PET-OMat-S (machine-learned potential) run on CoNiCu4Al4 (#8), [001] axis strained uniaxially by +1% finished: mean atomic volume = 13.3 A^3/atom
HSE06+D3 run on CS2 (#64), (010) plane strained biaxially by +4.5% finished: lattice parameter a = 6.947 angstrom, b-axis length = 5.317 angstrom, c = 9.984 angstrom, density ρ = 1.371 g/cc, mean NN distance = 1.543 angstrom, shortest C nearest-neighbour distance = 1.543 angstrom [expt.: CS2 (Cmce): a = 6.344, b = 5.524, c = 8.997 Å (single crystal, 143 K, single-crystal X-ray diffraction, on the paper's own axes); unstrained CS2 (Cmce): density = 1.554 g/cm³]
LAK run on HfNb3Si2Ge2 (#6) finished: density of states within about 0.2 eV of the Fermi energy = 0.500 states/eV per atom
r²SCAN run on Nb2Co8NiGa (#156) (remark: doubtful: it includes the strain energy of another functional's geometry) finished: formation energy = 0.00 eV/atom
GFN1-xTB (tight binding) run on Pb3CdSe4 (#139), under 2 GPa pressure finished: mean atomic volume = 25.2 A^3/atom
GGA-PBEsol run on ZrScZn4 (#186) finished: elastic constant C33 = 187.1 GPa, elastic constant C44 = 58.11 GPa, Voigt-Reuss-Hill Poisson ratio ν_VRH = 0.263, aggregate compressional wave velocity VP = 5.187 km s⁻¹, polycrystalline transverse sound velocity = 2.942 km s⁻¹, Debye characteristic temperature from elastic data = 385.7 K
rVV10 run on C8H14O4 (#1), under 1 GPa pressure (remark: doubtful) finished: directional harmonic mean hole mass ⟨1/mh*⟩⁻¹ = 3.783 mₑ
r²SCAN run on Sc2Ir3PdSi4 (P-4m2) finished: mean atomic volume = 15.9 A^3/atom
revM06 run on ZnInGaSe3Te (P1), -2.4% uniaxial strain along [100] finished: theoretical minimum direct band gap = 3.411 eV
r²SCAN run on ordered In0.25Ga0.75Te (#160) (remark: doubtful: it includes the strain energy of another functional's geometry) finished: formation energy = -0.43 eV/atom
GGA-PBEsol run on L12 TiCo3, (110) plane strained biaxially by +3% finished: mean atomic volume = 11.7 A^3/atom [expt.: unstrained TiCo3 (Pm-3m): volume = 11.80 Å³/atom (diffraction)]
GGA-PBEsol run on LuCoF5 (C2/c) finished: mean atomic volume = 14.1 A^3/atom
r²SCAN run on Ga2BN3 (#44), under 10 GPa pressure finished: average electron effective mass = 0.31 mₑ
rVV10 run on C6H2F4 (#14), under 8 GPa pressure finished: mean atomic volume = 8.5 A^3/atom [expt.: C6H2F4 (P21/c) at ambient pressure: volume = 11.81 Å³/atom (173 K, diffraction)]
GGA-PBEsol run on MgGaSiN3 (Cc) finished: average electron effective mass = 0.30 mₑ
mBJ run on Pb3Be3S2Se4 (#8) finished: directional harmonic mean hole mass ⟨1/mh*⟩⁻¹ = 0.668 mₑ
GGA-PBEsol run on Co2Fe2PtNi3 (#107) finished: density of states within about 0.2 eV of the Fermi energy = 0.880 states/eV per atom, spin polarization around the Fermi energy = -66.03 %, GH = 110.9 GPa, E_VRH = 286.6 GPa, elastic constant C11 = 309.7 GPa, elastic constant C12 = 200.1 GPa
HSEsol run on MgTaPt2 (Fm-3m) finished: density of states within about 0.2 eV of the Fermi energy = 0.521 states/eV per atom, mean carrier speed at the Fermi energy = 6.213 10⁵ m/s
HSE run on Be3Zn3S4Te2 (P3m1), -0.75% biaxial strain in the (0001) plane finished: mean atomic volume = 19.5 A^3/atom
vdW-DF-C09 run on BaAl2ZrO6 (#14), under 2.5 GPa pressure finished: directional harmonic mean hole mass ⟨1/mh*⟩⁻¹ = 1.425 mₑ
HSE run on LaZn4Ga2 (Cmmm), at 5 GPa finished: density of states within about 0.2 eV of the Fermi energy = 0.262 states/eV per atom, GH = 52.31 GPa, E_VRH = 132.7 GPa, Voigt-Reuss-Hill Poisson ratio ν_VRH = 0.268, aggregate compressional wave velocity VP = 4.736 km s⁻¹, polycrystalline transverse sound velocity = 2.667 km s⁻¹
DD-r²SCANH run on C16H10ZnN4S4 (#5), (010) plane strained biaxially by +2% finished: theoretical minimum direct band gap = 4.916 eV
MVS run on Ni2AuIn2 (P3m1), at 16 GPa finished: density of states within about 0.2 eV of the Fermi energy = 0.466 states/eV per atom
r²SCAN run on MnTiSb2 (P-3m1) finished: density ρ = 6.585 g/cc, mean NN distance = 2.786 angstrom, lattice parameter a = 3.999 angstrom, c = 6.307 angstrom, average Ti-site bond length (8 nearest neighbors) = 2.900 angstrom